Computed values

monoclinic CaMg5ZnCu (No. 15) by DFT-LDA (remark: doubtful: it includes the strain energy of another functional's geometry) -> energy relative to the Imm2 order 1.750 meV/atom
γ''-NbNi3 (I4/mmm), -0.75% biaxial strain in the (001) plane by PET-MAD-S 1.6 (machine-learned potential) -> energy relative to the unstrained cell 1.431 meV/atom, mean in-plane stress, positive in tension -2.561 GPa
rhombohedral KTlInTiCl6 (No. 146) by MACE-MPA-0 (machine-learned potential) -> volume 31.0 Å³ per atom
orthorhombic MgSc2O4 (No. 64), on the lattice of MgLu2O4 by mBJ (remark: doubtful) -> hole mass (harmonic mean over directions) 1.605 m_e
rhombohedral Ba3ZnSe4 (No. 167) by MACE-MPA-0 (machine-learned potential) -> elastic constant C44 16.09 GPa, Poisson's ratio (Hill average) 0.270, longitudinal speed of sound in a polycrystal 3.518 km/s, transverse speed of sound in a polycrystal 1.975 km/s, elastic Debye temperature 203.3 K
rhombohedral AlSb (No. 166), at 4 GPa by PET-OMAD-S (machine-learned potential) -> volume 21.0 Å³ per atom [expt.: AlSb (F-43m) at ambient pressure: volume = 28.86 Å³/atom (diffraction)]
hexagonal SnTe2 (No. 186), -3% biaxial strain in the (0001) plane, other dimensions held by HSE06 hybrid DFT -> calculated band gap 0.00 eV
tetragonal V2Al (No. 140) by HSEsol (remark: doubtful) -> energy relative to the I4/mmm structure 284.5 meV/atom